Calculated properties

formula, space group, case, theory, remark, result, measured
Mo3Ag2, "C2/m, #12", "(100) facet, film 6.8 angstroms in thickness", r2SCAN+SOC, -, work function φ 4.40 eV, -
AlAsN2O, Cc, "(010) surface, 8.7 Å film", r2SCAN+D3(BJ)-ATM, -, conduction band minimum below the vacuum level 4.04 eV, -
InGa4Al2Sb7, "Cm, #8", "neutral In-on-Ga antisite (InGa) (site 4 of 4), 42 atoms per supercell, pure elements as reference", TPSS, doubtful: it includes the strain energy of another functional's geometry, formation energy E_f 0.27 eV, -
InAu7O4, "C2/m, #12", "neutral O interstitial (O_i), supercell of 36 atoms", HSE06@PBE, -, calculated widest gap in the density of states around E_F 0.850 eV; calculated ε(lowest unoccupied) − ε(highest occupied) 0.850 eV, -
epsilon-Cu3Sn, Pmmn, -, PET-OMAD-S (machine-learned potential), -, atomic volume 13.8 Å3/atom, volume 14.05 Å³/atom (diffraction)
Al2AsP, "P-4m2, #115", "neutral vacant P site (VP), supercell of 32 atoms", PBE, -, M_tot per cell 0.999 Bohr magnetons; highest spin moment of any atom 0.038 Bohr magnetons, -
Sc3SbTe6, -, sheet, PBE, -, ⟨d_NN⟩ 2.912 Å; out-of-plane distance between the outermost atoms 7.058 Å; a 8.389 Å; mean Sc–neighbor distance (6 nearest neighbors) 2.968 Å; mean Sb–neighbor distance (6 nearest neighbors) 3.077 Å, -
In2GaP2As, "P3m1, #156", -, PBE, -, a 4.167 Å; c lattice constant 10.19 Å, -
CdZn3S2Se2, "P3m1, #156", "neutral vacant Se site (VSe) (next to 3 Cd and 1 Zn), 32 atoms per supercell, pure elements as reference", PBE+D3, -, formation energy E_f 1.68 eV, -
W2MoN3, "Cm, #8", -, PET-MAD-S 1.6 (machine-learned potential), -, formation energy -0.28 eV per atom, -
MgPb2Br6, "P-31m, #162", -, PBEsol, -, compression modulus 32 GPa, -
BaSrTi2O6 (BST50), "R3m, #160", -, HSE06, doubtful: it includes the strain energy of another functional's geometry, mixing energy relative to BaTiO3 and SrTiO3 in the R3m structure 10.63 meV/atom, -
IrNiCuAl3, P4mm, "neutral Al-on-Ni antisite, 24-atom cell", PBE, -, electronic density of states near the Fermi level (within about 0.4 eV) 0.324 states/eV per atom, -
rutile (titania), -, -, PBE0, -, calculated band gap 4.01 eV, band gap 3.0 eV (rutile)
Ru (ruthenium metal), -, "(001)-oriented slab, ca. 10 Å thick, outermost ruthenium exchanged for copper", PBEsol, -, electronic density of states near the Fermi level (within about 0.2 eV) 1.359 states/eV per atom, -
BiSbS3, "Cm, #8", -, r2SCAN+D3(BJ), -, atomic volume 25.6 Å3/atom, -
GaAl7As8, "C2/m, #12", "neutral Al-on-As antisite (AlAs) (site 1 of 3), 32 atoms per supercell, pure elements as reference", PBEsol, -, formation energy E_f 1.43 eV, -
AuCd, "P-6m2, #187", "(11-20) facet, film 9.1 angstroms in thickness", PBE+D3, doubtful: it includes the strain energy of another functional's geometry, surface energy 1.18 J/m², -
corundum-type indium(III) oxide, "R-3c, #167", -, GLLB-SC, -, calculated minimum direct band gap 2.962 eV, "In2O3 (bixbyite, Ia-3): band gap 2.9 eV"
ferroelectric lithium tantalate, "R3c, #161", "Ti replacing Ta (TiTa), 1 out of 8", PBEsol, -, a 5.130 Å; c lattice constant 13.76 Å; mean dopant–neighbour distance over the 6 closest atoms 1.969 Å; relative change in mean atomic volume -0.452 %, -
Sc2AlN3, "I4/mmm, #139", "(110) facet, film 6.6 angstroms in thickness", GLLB-SC, -, calculated band gap 2.48 eV, -
Sc2S3 (scandium sesquisulfide), "C2/m, #12", "(010) facet, film 16.4 angstroms in thickness", r2SCAN+rVV10, -, calculated minimum direct band gap 1.477 eV, bulk Sc2S3 (Fddd): band gap 2.78 eV
HfZrBr4Cl4, "P2, #3", -, PBE+D3(BJ), doubtful, CBM effective mass 4.38 m0, -
Li4TiO4 (lithium orthotitanate), "Cmcm, #63", "neutral O interstitial (O_i), 36 atoms per supercell, pure elements as reference", SevenNet-0 (machine-learned potential), -, formation energy E_f 0.77 eV, -